DFT results

Within PET-OMAD-S (machine-learned potential), tetragonal CaMg2H6 in P4/mmm (constrained to the SrMg2H6 lattice) (remark: without LO-TO splitting) is found to have a highest zone-center phonon of 1535 cm-1.

hexagonal ordered BCl1.5I1.5 in P-6 (0.5 GPa) was studied in HSE06+D3, where its change in volume equals -10.88 %.

Within HSE12, tetragonal ordered Mg0.4Cd0.6S in I-4m2 is found to have a theoretical band gap of 3.2 eV.

Within SOGGA11, MgNi in P4/mmm is found to have a formation energy of -0.2 eV/atom.

Within HSE06, hexagonal Y3CuAl5 in P-62m (remark: doubtful: it includes the strain energy of another functional's geometry) is found to have a formation energy of -0.6 eV/atom.

blue gold (AuIn2) ([111] axis strained uniaxially by -0.8%) was studied in AM05, where its density of states within about 0.2 eV of the Fermi level equals 0.343 states/eV per atom, its mean Fermi velocity equals 11.88 10⁵ m/s, its energy relative to the unstrained cell equals 0.261 meV/atom and its uniaxial stress, positive in tension equals -0.497 GPa.

In the lab, unstrained TaP (I41md) shows a highest zone-centre phonon of 411 cm⁻¹ (single crystal, Raman at room temperature). tetragonal TaP in I4_1md (+0.8% (001) biaxial strain) was studied in GGA-PBEsol (remark: without LO-TO splitting), where its highest zone-center phonon equals 406 cm-1.

Within GGA-PBEsol, In3Al5P6Sb2 in R3m (remark: without LO-TO splitting) is found to have a highest zone-center phonon of 432 cm-1.

trigonal MgScHf in P3m1 was studied in HSE06, where its formation energy equals 0.0 eV/atom.

tetragonal EuFeCoP2 in I-4m2 was studied in MACE-MPA-0 (machine-learned potential), where its volume equals 15 Å³/atom.

orthorhombic LuScGe2 in Amm2 was studied in MACE-MPA-0 (machine-learned potential), where its volume equals 20 Å³/atom.

hexagonal TiPtAl in P6_3/mmc ([11-20] axis strained uniaxially by -1.2%) was studied in rev-vdW-DF2, where its density of states within about 0.2 eV of the Fermi level equals 0.703 states/eV per atom.

MgCd6Se6Te in R3m was studied in GGA-PBEsol, where its volume equals 29 Å³/atom.

In the lab, unstrained Mo (Im-3m) shows a volume of 15.58 Å³/atom (diffraction). body-centered cubic Mo (+1.6% (110) biaxial strain) was studied in LDA, where its volume equals 15 Å³/atom.

AgSc2AsSe2 in I-4m2 (on the lattice of AgGa2AsSe2) was studied in PBE0, where its theoretical band gap equals 2.1 eV.

In experiments on NbNi (amorphous), the Young's modulus is 132 GPa (298 K). Within GGA-PBEsol, tetragonal NbNi in P4/nmm is found to have a density of states within about 0.2 eV of the Fermi level of 0.752 states/eV per atom, a mean Fermi velocity of 3.413 10⁵ m/s, a shear modulus (Hill average) of 48.71 GPa, a Young's modulus (Hill average) of 135.6 GPa, an elastic constant C11 of 239.2 GPa and an elastic constant C12 of 221.2 GPa.

Within HSE06, tetragonal ordered Mg0.5Zn0.5Te in P-4m2 (-0.75% (001) biaxial strain) is found to have a theoretical band gap of 2.6 eV.

Within GFN1-xTB (tight binding), hexagonal Zr2S in P6_3/mmc is found to have a volume of 25 Å³/atom.

As measured, unstrained SnO2 (rutile, P42/mnm) has a band gap of 3.5 eV. Within HSE06, rutile SnO2 in P42/mnm (+0.75% biaxial strain in the (100) plane) is found to have a theoretical smallest direct gap of 2.705 eV.

tetragonal TaZrCrRu in P4mm (constrained to the TaNbCrRu lattice) was studied in AM05+SOC, where its density of states within about 0.2 eV of the Fermi level equals 0.739 states/eV per atom, its largest spin moment on one atom equals 0.438 μB and its largest orbital moment on one atom, in size equals 0.009 μB.

Within GGA-PBEsol, tetragonal WPt2Cu in P4/mmm is found to have a density of states within about 0.2 eV of the Fermi level of 0.460 states/eV per atom, a mean Fermi velocity of 5.509 10⁵ m/s, a shear modulus (Hill average) of 120.3 GPa, a Young's modulus (Hill average) of 312.3 GPa, an elastic constant C11 of 462.9 GPa and an elastic constant C12 of 123.7 GPa.

hexagonal NaAlAsH in P6_3mc (12 GPa) was studied in GGA-PBEsol, where its lowest optical phonon at the zone centre (negative if imaginary) equals 93.26 cm⁻¹, its mean electronic relative permittivity equals 7.307, its long-wavelength refractive index (mean over directions) equals 2.703 and its birefringence (extraordinary less ordinary index) equals -0.377.

Within HSE06, triclinic CuAgCdGeS2Te2 in P1 is found to have a theoretical band gap of 1.1 eV.

rhombohedral GaAl6P4As3 in R3m (-1% (11-20) biaxial strain) was studied in GGA-PBEsol, where its energy relative to the unstrained cell equals 2.201 meV/atom and its mean in-plane stress, positive in tension equals -1.657 GPa.

Within PET-OMat-S (machine-learned potential), rhombohedral CoPtSi4 in R-3m is found to have a volume of 14 Å³/atom.

Within GGA-PBEsol, ScTiN2 in R-3m is found to have a resistivity times mean free path, ρλ (mean over directions) of 9.666 10⁻¹⁶ Ω m², a resistivity times mean free path, ρλ (in the basal plane) of 9.841 10⁻¹⁶ Ω m², a resistivity times mean free path, ρλ (along c) of 9.333 10⁻¹⁶ Ω m², a Poisson's ratio (Hill average) of 0.200, a longitudinal speed of sound in a polycrystal of 10.15 km/s and a transverse speed of sound in a polycrystal of 6.214 km/s.

cubic BaFeO3 in Pm-3m was studied in PBEsol+SOC, where its density of states within about 0.2 eV of the Fermi level equals 0.232 states/eV per atom, its largest spin moment on one atom equals 2.791 μB and its largest orbital moment on one atom, in size equals 0.027 μB.

rhombohedral ordered Cd0.8Zn0.2Te in R3m was studied in r²SCAN, where its volume equals 34 Å³/atom.

Within PBEsol+DMFT, orthorhombic FeRuGa6 in Pmn2_1 is found to have a largest lasting moment of a d shell in the paramagnet of 0.071 μB and a largest instantaneous moment of a d shell of 1.675 μB.

Within HISS, rhombohedral HgBe4Se2Te3 in R3m is found to have an electron effective mass of 0.40 m_e.

Within PET-OMAD-S (machine-learned potential), monoclinic B4AsP3 in Cm is found to have a volume of 12 Å³/atom.

monoclinic ordered CaGaAlSe3.5S0.5 in Pm was studied in r²SCAN, where its highest zone-centre vibration of the computed cell equals 412.4 cm⁻¹ and its energy of mixing from CaGaAlS4 and CaGaAlSe4 in the Cmcm structure equals -0.073 meV/atom.